Computed values

When an indium bismuthide(10-10) slab (space group P6_3/mmc) (3.6 Å thick layer) is calculated with PBE+D3(BJ) (remark: doubtful: it includes the strain energy of another functional's geometry), the E_surf is 0.55 J/m².
When zirconium silicate (space group I-4m2) is calculated with GGA-PBE, the computed lowest direct bandgap is 3.467 eV.
We ran EAM (force field) on a face-centered cubic ruthenium(001) slab (20.7 Å thick layer) and found that its E_surf is 2.87 J/m².
We ran GGA-PBEsol on Na2GeTeO6 (space group R3) and found that its V/N is 12.2 Å3/atom. In the lab, Na2GeTeO6 (P-31c) shows a volume of 11.96 Å³/atom (diffraction).
When WSiC2 (space group P6_3mc) is calculated with PET-OMAD-S (machine-learned potential), the G_VRH is 77.20 GPa, the VRH-averaged elastic modulus E is 207.8 GPa, the second-order elastic constant C11 is 338.8 GPa, the second-order elastic constant C12 is 149.2 GPa, the second-order elastic constant C13 is 153.5 GPa and the second-order elastic constant C33 is 453.4 GPa.
When In substituting for Ti in TiRuO4 (space group Cmmm) (1 in 4) is calculated with optB86b-vdW (remark: doubtful: it includes the strain energy of another functional's geometry), the ΔE_sub is 5.23 eV.
We ran SevenNet-l3i5 (machine-learned potential) on BaPbTi2O6 (space group Imm2) (remark: doubtful: the cell and its end members may not have kept one structure) and found that its mixing enthalpy with respect to Amm2 BaTiO3 and Amm2 PbTiO3 is 1.577 meV atom⁻¹.
We ran PBE+D3(BJ) on a sheet of ordered Sn0.5Ge0.5Sb2Te4 (space group Cm) (1L) (remark: doubtful) and found that its ionisation energy is 4.95 eV.
When a sheet of NbWS4 (space group Pm) (4 layers thick) is calculated with PBE+D3(BJ), the work function φ is 5.96 eV.
We ran vdW-DF-cx on delafossite silver indium oxide (space group R-3m) (remark: doubtful: it includes the strain energy of another functional's geometry) and found that its formation enthalpy is -1.13 eV per atom.
We ran GGA-PBEsol on an ordered InSb0.5As0.5(010) slab (space group Cm) (20.1 Å thick layer) and found that its computed band gap is 0.30 eV. In experiments on InSb0.5As0.5 (alloy, zinc blende, F-43m), the band gap is 0.11 eV (film, 5 K, magneto-infrared transmission).
When HfZr2SnS8 (space group C2/m) is calculated with GGA-PBEsol, the computed energy of the lowest unoccupied state relative to the highest occupied state is 0.000 eV.
We ran r²SCAN on alpha-dicobalt silicide and found that its near-Fermi-level density of states (DOS, window half-width ≈ 0.4 eV) is 0.665 states/eV per atom, its spin polarisation near the Fermi level is -31.51 % and its largest single-site spin moment (m_max) is 1.073 μ_B.
We ran LDA on a WTiSi2(010) slab (space group P-6m2) (8.9 Å thick layer) and found that its near-Fermi-level density of states (DOS, window half-width ≈ 0.2 eV) is 0.789 states/eV per atom.
We ran GGA-PBEsol on a SnGe2Se3(11-20) slab (space group P3m1) (8.0 Å thick layer) and found that its E_vac − E_CBM is 4.11 eV.
When vacancy-ordered double perovskite rubidium hexachlorostannate (space group Fm-3m) is calculated with GGA-PBEsol, the computed maximum gap around the Fermi energy is 2.439 eV and the computed energy of the lowest unoccupied state relative to the highest occupied state is 2.439 eV. Measurements on Rb2SnCl6 (Fm-3m) find an optical gap of 4.42 eV (powder, diffuse reflectance).
We ran PBE+D3(BJ) on the neutral Mo vacancy (V(Mo)) (site 2 of 4) in MoSTe (space group P3m1) (supercell of 36 atoms) and found that its average outward breathing displacement of the defect's nearest neighbours is 0.171 Å and its max. displacement of host atoms is 0.279 Å.
When Fe at the Ti position (Fe(Ti)) (site 2 of 2) in orthorhombic lanthanum dititanate (space group Cmc2_1) (1 in every 8 substituted) is calculated with HSE, the computed energy of the lowest unoccupied state relative to the highest occupied state is 2.276 eV, the cell spin magnetic moment is 4 μ_B and the largest single-site spin moment (m_max) is 3.151 μ_B.
When a neutral In-on-Al antisite defect (In(Al)) in ordered Al0.5In0.5N (space group R-3m) (relative to the pure elements, supercell of 28 atoms) is calculated with GGA-PBE (remark: doubtful: it includes the strain energy of another functional's geometry), the defect formation enthalpy ΔH_f is 3.67 eV.
We ran GGA-PBE on ordered Sn0.6Ge0.4 (space group P4/mbm) and found that its near-Fermi-level density of states (DOS, window half-width ≈ 0.2 eV) is 0.491 states/eV per atom.
When a B2 MgAu(110) slab (18.7 Å thick layer) is calculated with GGA-PBE, the near-Fermi-level density of states (DOS, window half-width ≈ 0.2 eV) is 0.329 states/eV per atom.
We ran GGA-PBE on an AuCu3-type YIn3(111) slab (space group Pm-3m) (5.3 Å thick layer) (remark: doubtful) and found that its near-Fermi-level density of states (DOS, window half-width ≈ 0.2 eV) is 0.723 states/eV per atom.
When a (11-20) film of ordered Cd0.5Zn0.5S (thickness t ≈ 8 Å (ordered-cell indices)) is calculated with GGA-PBEsol, the E_vac − E_CBM is 3.97 eV.
We ran rev-vdW-DF2 on BiSbSeTe2 (space group P2/m) and found that its lowest zone-centre optic mode frequency (negative when imaginary) is 41.67 cm⁻¹.